Calculated properties

crystal & symmetry & theory & remark & ΔH$_f$ [eV/atom] & experiment \\
\hline
trigonal C$_2$Mo$_3$NTa$_3$ & P3 & GGA-PBEsol & - & -0.5 & - \\
TaNbCo4 & F-43m & GGA-PBEsol & - & -0.2 & - \\
trigonal Cd$_3$STe$_2$ & P3m1 & PET-OMAD-S+D3(BJ) (machine-learned potential) & - & -0.4 & - \\
rutile niobium dioxide & - & PW91 & doubtful: it includes the strain energy of another functional's geometry & -2.6 & formation enthalpy = -797 kJ/mol (rutile type) \\
monoclinic cadmium tetraphosphide & P2$_1$/c & GGA-PBEsol & - & -0.1 & - \\
orthorhombic AsIn$_3$PSb & Imm2 & GGA-PBE & doubtful: it includes the strain energy of another functional's geometry & -0.1 & - \\
GeSnO4 & P312 & GGA-PBEsol & - & -1.5 & - \\
cubic ordered CaZr$_{0.5}$Ti$_{0.5}$O$_3$ & Fm-3m & rSCAN & doubtful: it includes the strain energy of another functional's geometry & -3.4 & - \\
orthorhombic Cu$_3$LiNi$_3$Sn & Amm2 & GGA-PBEsol & - & -0.1 & - \\
C15 MgZn2 & Fd-3m & MACE-MPA-0 (machine-learned potential) & - & -0.1 & MgZn2 (P63/mmc): formation enthalpy = -41.4 kJ/mol, or -0.143 eV/atom (298 K, acid solution calorimetry) \\
orthorhombic CoRu & Cmcm & GGA-PBEsol & - & 0.1 & - \\
trigonal F$_6$GaLiPd & P-31c & LDA & doubtful: it includes the strain energy of another functional's geometry & -2.3 & - \\